First-principles data

1. WO3 in Pm-3m, Ga substituting for W, 1 in 8: DD-RSH-CAM (remark: doubtful: the k-mesh, or the interpolation on it, may be too coarse) calculated gap between filled and empty levels 0.460 eV
2. tetragonal HfCoGe2 (hafnium cobalt germanide) in P4/nmm, tetragonal, (101) surface plane, t_film = 10.4 Å: PBEsol work function 4.78 eV
3. La5AgZn4, (110) film, about 8 Å thick, with Cu for the outermost Ag: r2SCAN density of states within about 0.2 eV of the Fermi level 0.869 states/eV per atom
4. hexagonal Sc-Co compound ScCo2 in P6_3/mmc, hexagonal: r2SCAN+rVV10 (remark: doubtful: it includes the strain energy of another functional's geometry) formation energy -0.30 eV per atom [experimental value: ScCo2 (Fd-3m): formation enthalpy -97.49 kJ/mol (powder, direct synthesis calorimetry)]
5. monoclinic SrAg4Ge2 (strontium silver germanide) in P2/m, monoclinic, neutral O_i, supercell size: 28 atoms, reference: pure elements: BLYP (remark: doubtful: it includes the strain energy of another functional's geometry) formation energy -1.17 eV
6. rhombohedral BiFeO3 in R3c, Li substituting for Fe, 1 in 8: HSE06 (remark: doubtful: it includes the strain energy of another functional's geometry) substitution energy 3.32 eV
7. rhombohedral Y-Ir-Zn compound Y2Ir3Zn in R-3m, rhombohedral, neutral Ir_Zn, 24-atom supercell: PBEsol density of states within about 0.4 eV of the Fermi level 0.680 states/eV per atom
8. orthorhombic Nb2PdPtGe2 (niobium palladium platinum germanide) in Pmc2_1, orthorhombic: r2SCAN density 10.99 g/cm³, mean distance to the nearest neighbour 2.538 Å, lattice constant a 3.857 Å, lattice constant b 7.586 Å, lattice constant c 6.535 Å, mean distance from Pt to its 4 nearest neighbours 2.502 Å
9. hexagonal YbCuSb (ytterbium copper antimonide) in P6_3mc, hexagonal, (11-20) surface plane, t_film = 8.9 Å: r2SCAN (remark: doubtful: it includes the strain energy of another functional's geometry) surface energy 1.04 J/m²
10. tetragonal K2NaCdF6 (potassium sodium cadmium fluoride) in I4/m, tetragonal, (100) surface plane, t_film = 6.0 Å: PET-MAD-S 1.6 (machine-learned potential) surface energy 0.45 J/m²
11. orthorhombic Mg-Au-Zn compound MgAu6Zn5 (001) surface in Immm, orthorhombic, t_film = 13.1 Å: r2SCAN density of states within about 0.2 eV of the Fermi level 0.262 states/eV per atom
12. tetragonal CaY2O2 (calcium yttrium oxide) in I4/mmm, tetragonal, (100) surface plane, t_film = 7.8 Å: HSE06 calculated band gap 0.00 eV
13. orthorhombic BaAu2VSe4 (barium gold vanadium selenide) in I222, orthorhombic, (001) surface plane, t_film = 8.3 Å: r2SCAN net magnetic moment 0.12 μB per atom
14. NbRu2Al in Fm-3m: HSE12 density of states within about 0.4 eV of the Fermi level 0.010 states/eV per atom
15. tetragonal La2FeGaC (lanthanum iron gallium carbide) in P4/mmm, tetragonal: HSE06 net magnetic moment 0.51 μB per atom
16. InBiS2 (indium bismuth sulfide), (100) film, ≈12-Å-thick layer with the outermost S substituted by O, indices in the ordered crystal's lattice basis: HISS+SOC calculated band gap 0.00 eV
17. tetragonal YbNi2B2C in I4/mmm, tetragonal, P_C, 1 in every 5 substituted: r2SCAN lattice constant a 3.560 Å, lattice constant c 10.38 Å, mean distance from the doped site to its 2 nearest neighbours 1.948 Å, change in volume per atom 4.013 %
18. trigonal Hf2Zr2NbS10 (hafnium zirconium niobium sulfide) in P-3m1, trigonal, neutral S_Zr, supercell size: 45 atoms, reference: pure elements: HSE06+D3(BJ) (remark: doubtful: it includes the strain energy of another functional's geometry) formation energy 6.94 eV
19. tetragonal Mg-Sc-Ag compound Mg4Sc3Ag in P4/mmm, tetragonal: r2SCAN lattice constant a 3.496 Å, lattice constant c 14.35 Å, density 3.218 g/cm³, mean distance to the nearest neighbour 3.013 Å, shortest distance between two atoms 2.905 Å
20. orthorhombic Al4PAsSb2 in Amm2, orthorhombic: WC volume 25.5 Å³ per atom
21. Mo4S2Se5Te in Pm, neutral Te-on-Mo antisite (next to 1 S, 3 Se and 2 Te), 24-atom cell, from the pure elements: PET-OMat-S+D3(BJ) (machine-learned potential) formation energy 4.56 eV
22. rhombohedral Ba-Pd-Ag-In compound BaPdAg2In4 in R-3m, rhombohedral: optPBE-vdW (remark: doubtful) density of states within about 0.2 eV of the Fermi level 0.409 states/eV per atom
23. triclinic BiNbO4, Gd_Bi (6-fold site), 1 in every 4 substituted: PBEsol+SOC net spin moment of the cell 6.954 μB, largest spin moment on one atom 6.736 μB, largest orbital moment on one atom, in size 0.016 μB
24. rhombohedral Sc-Ru-Cu-Ga compound Sc4RuCu2Ga in R-3m, rhombohedral: optB86b-vdW density of states within about 0.4 eV of the Fermi level 0.620 states/eV per atom